DFT results

hexagonal Hf4AuGaN2(11-20) slab (space group No. 187), 8.0 Å slab by r2SCAN+SOC (remark: doubtful: it includes the strain energy of another functional's geometry) -> surface energy 2.03 J/m2
trigonal TaSi2 (space group No. 153), point defect Pb_Ta, 1 in every 9 substituted by HSE06 (remark: doubtful: it includes the strain energy of another functional's geometry) -> substitution energy 6.83 eV
tetragonal ordered RuGe0.2Si0.8(110) slab (space group No. 123), 6.2 Å slab by AM05 -> work function 4.74 eV
tetragonal ordered AgAl0.5Ga0.5Te2 (space group No. 82), point defect Ge_Al, 1 in every 4 substituted by PET-OMAD-S (machine-learned potential) -> substitution energy 1.43 eV
Sr3Ca3SnSi2 (space group P-62c) by GAM -> energy of mixing from SrCaSn and SrCaSi in the P-62m structure 13.08 meV/atom
LiNbO2 (space group P63/mmc), Co substituting for Li, 1 in 8 by LDA+U -> net spin moment of the cell 2 μB, largest spin moment on one atom 1.926 μB
cubic TiTaCr4 (space group No. 216), point defect Ti_Cr^0, 24-atom simulation cell by LDA -> density of states within about 0.4 eV of the Fermi level 0.705 states/eV per atom
AgAl (space group P4/mmm), (100) surface, 4.3 Å film by PBEsol -> density of states within about 0.2 eV of the Fermi level 0.430 states/eV per atom
tetragonal TiNb2(001) slab (space group No. 139), 9.6 Å slab by optB88-vdW -> density of states within about 0.2 eV of the Fermi level 1.102 states/eV per atom
hexagonal NbMoSe2Te2 (space group No. 187), point defect Sb_Nb, 1 in every 4 substituted by MACE-MPA-0 (machine-learned potential) (remark: doubtful: it includes the strain energy of another functional's geometry) -> substitution energy 3.03 eV
Cu2In (space group Cmcm), neutral Cu vacancy, 36-atom cell, Cu-rich by PBEsol -> formation energy 0.50 eV
CaSi2O5 (space group P-1) by MACE-MPA-0 (machine-learned potential) -> formation energy -3.02 eV/atom; vs lab value: formation enthalpy = -2483 kJ/mol, or -3.217 eV per atom (by high-temperature oxide melt calorimetry)
monoclinic CaMg2Tl4Al2 (space group No. 12) by MACE-MPA-0 (machine-learned potential) -> volume 25.7 Å³/atom
orthorhombic AgAlSSe (space group No. 24), point defect Mg_Al, 1 in every 8 substituted by r²SCAN -> lattice constant a 5.763 Å, lattice constant b 5.932 Å, lattice constant c 10.79 Å, mean distance from the doped site to its 4 nearest neighbours 2.478 Å, change in volume per atom 0.991 %
trigonal LiTiTe2(11-20) slab (space group No. 164), 9.7 Å slab by PBEsol -> work function 4.41 eV
orthorhombic ordered Sn0.5Ge0.125Si0.375 (space group No. 38), point defect Pb_Ge, 1 in every 4 substituted by HSE06 (remark: doubtful: it includes the strain energy of another functional's geometry) -> substitution energy 0.82 eV
orthorhombic NbRhP (space group No. 62) by LDA -> density of states within about 0.4 eV of the Fermi level 0.629 states/eV per atom
trigonal Mn2PtNi9 (space group No. 164) by SevenNet-0 (machine-learned potential) -> formation energy -0.07 eV/atom
HNiOCl (space group P63mc), (11-20) surface, 5.0 Å film by PBEsol+DMFT -> largest lasting moment of a d shell in the paramagnet 1.888 μB, largest instantaneous moment of a d shell 1.918 μB
AsSeCl (space group P3m1), sheet, 2 layers by mTASK (remark: doubtful) -> ionization energy 4.22 eV
tetragonal LaRuRhAs2 (space group No. 119), point defect H_i^0, 25 atoms per supercell, pure elements as reference by r²SCAN -> formation energy 0.40 eV
tetragonal Sr2PtH4 (space group No. 139) by HSE06 -> theoretical widest gap near the Fermi level 1.388 eV, theoretical gap between filled and empty levels 1.388 eV
cubic Ba6TiO8 (space group No. 225) by HSE06 (remark: doubtful: two programs disagree under PBEsol) -> mean electron effective mass 0.65 m_e
rhombohedral Co3ZnC (space group No. 166) by PBEsol -> density of states within about 0.4 eV of the Fermi level 0.976 states/eV per atom, spin polarisation near the Fermi level -28.31 %, largest spin moment on one atom 0.366 μB